GGA-PBEsol predicts that the manganese arsenide MnAs in P6_3/mmc, hexagonal has a density of electronic states g(E) within roughly 0.2 eV on either side of the Fermi level of 0.704 states/eV per atom, a mean Fermi velocity ⟨vF⟩ of 3.383 10⁵ m/s, a spin polarization near EF of -15.21 % and a max. atomic spin moment ms of 2.503 μB. As measured, it has an ordered moment of 3.4 μB (NiAs type, for Mn).
GGA-PBE gives the chromium niobium oxide CrNbO4 in Cmmm, orthorhombic (NM calculation) a calculated band gap of 0.00 eV. In experiments on CrNbO4 (alloy, P42/mnm), the band gap is 2.39 eV (UV-vis diffuse reflectance).
rev-vdW-DF2 gives PdSeS in Pca2_1, orthorhombic (biaxial ε∥ = +1.5%, (010) plane) (remark: doubtful) a strain energy per atom of 3.176 meV atom⁻¹.
WC gives the calcium manganese oxide CaMn4O8 in R-3m, rhombohedral a magnetic moment per atom of 0.77 μ_B/atom.
GGA-PBE gives Y2S2Te in I4_1md, tetragonal (remark: doubtful) an electron band mass of 2.18 m_0.
PBE+U predicts that Sr5V2Mn3O15 in P1 has a lattice parameter along the a axis of 5.557 angstrom, a lattice parameter b of 5.600 angstrom and a unit-cell parameter c of 12.25 angstrom.
PBE+D3(BJ) gives InB3N2P2 in Pmm2, orthorhombic a mean atomic volume of 13.6 Å3/atom.
PBE+D3(BJ) gives 2H-SnS2 (biaxial ε∥ = -1.2%, (0001) plane) an ε(0) of 14.8. In experiments on unstrained SnS2 (P-3m1), the static permittivity is 17.8 (in the basal plane).
r²SCAN predicts that perovskite GdScO3 (uniaxial strain ∥ [010]: +1.6%, transverse dimensions constant) has a magnetic moment per atom of 1.40 μ_B/atom.
SevenNet-0 (machine-learned potential) predicts that the indium gallium aluminum nitride InGaAlN3 in I4mm, tetragonal has a G_VRH of 71.68 GPa, an isotropic Young's modulus in the Voigt–Reuss–Hill (VRH) scheme of 187.9 GPa, a c11 of 399.6 GPa, a c12 of 21.31 GPa, a c13 of 114.0 GPa and a c33 of 213.4 GPa.
HSE06@PBE predicts that AlBN2 in Amm2, orthorhombic (under 4 GPa) has a calculated smallest direct gap of 4.168 eV.
PBE+D3 gives cubic K3Sb (under 4 GPa) (remark: without LO-TO splitting) a highest optical phonon frequency at Γ of 145 cm^-1.
GGA-PBE predicts that Fe3CoPt3Ni5 in Pmm2 (-2.25% biaxial strain in the (001) plane, other dimensions held) has a density of electronic states g(E) within roughly 0.4 eV on either side of the Fermi level of 0.871 states/eV per atom, a spin polarization near EF of -49.55 %, a max. atomic spin moment ms of 2.929 μB, a strain energy per atom of 19.16 meV atom⁻¹ and an average in-plane stress (σxx + σyy)/2 (tensile > 0) of -11.37 GPa.
LDA predicts that the ruthenium silicide RuSi2 in Fm-3m, cubic has a density of electronic states g(E) within roughly 0.2 eV on either side of the Fermi level of 0.732 states/eV per atom and a mean Fermi velocity ⟨vF⟩ of 5.725 10⁵ m/s.
GGA-PBEsol predicts that In5GaNAs5 in P3m1, trigonal has an enthalpy of formation of 0.01 eV/atom.
GGA-PBE gives Ti3GeO8 in P4/mmm, tetragonal a mean atomic volume of 9.4 Å3/atom.
PET-OMat-S+D3(BJ) (machine-learned potential) gives ScF3 in P-3m1 (at 12 GPa) a lowest optical phonon frequency at Γ (imaginary shown as negative) of 176.0 cm^-1.
PET-OMat-S (machine-learned potential) predicts that ordered In0.5Ga0.5Sb in P3m1, trigonal (-3% biaxial strain in (0001), no Poisson relaxation) has a strain energy per atom of 19.18 meV atom⁻¹ and an average in-plane stress (σxx + σyy)/2 (tensile > 0) of -3.295 GPa.
LDA predicts that ordered Si0.5Ge0.25Sn0.25 in P-6m2, hexagonal (biaxial ε∥ = +2.4%, (0001) plane) has a calculated band gap of 0.00 eV.
mBJ gives ordered InSe0.5S0.5 in Pmn2_1, orthorhombic (biaxial ε∥ = -1.6%, (001) plane) a calculated smallest direct gap of 2.118 eV.
SevenNet-0 (machine-learned potential) gives ordered Cd0.5Mg0.5Pt2 in P-6, hexagonal a G_VRH of 29.97 GPa, an isotropic Young's modulus in the Voigt–Reuss–Hill (VRH) scheme of 84.53 GPa, a c11 of 190.9 GPa, a c12 of 127.4 GPa, a c13 of 138.0 GPa and a c33 of 234.1 GPa.
GGA-PBEsol gives ordered Ta0.5Nb0.5Co3 in P-6m2, hexagonal (+1.2% [0001] uniaxial strain) a density of electronic states g(E) within roughly 0.2 eV on either side of the Fermi level of 0.958 states/eV per atom, a strain energy per atom of 2.018 meV atom⁻¹ and a uniaxial tensile stress (negative in compression) of 4.921 GPa.
HSE06@PBE gives the tantalum oxide Ta2O5 in I4/mmm, tetragonal (under 2.5 GPa) a calculated smallest direct gap of 3.508 eV. In the lab, Ta2O5 (Amm2) at ambient pressure shows a band gap of 4.0 eV (powder, diffuse reflectance).
GGA-PBEsol predicts that the yttrium scandium aluminum nitride YSc2AlN4 in C2, monoclinic (biaxial ε∥ = -1.5%, (100) plane) has a mean atomic volume of 11.1 Å3/atom.